With DFT (PBE), we obtain for Sr4Se3S (space group Pm-3m) a longitudinal wave velocity of the polycrystalline aggregate of 4.372 km s⁻¹, a transverse sound velocity vt of the polycrystalline aggregate of 2.590 km s⁻¹ and a Debye temperature (elastic) of 273.6 K. Experimentally, undoped LaNbO4 (monoclinic fergusonite, C2/c) has a band gap of 4.35 eV (powder, UV-vis diffuse reflectance). Calculations on Ba substituting for La in LaNbO4 (space group I41/a) (1 in 4) with DFT (PBEsol) yield a calculated widest DOS gap near the Fermi level EF of 3.985 eV and a calculated occupied-unoccupied gap of 0.000 eV.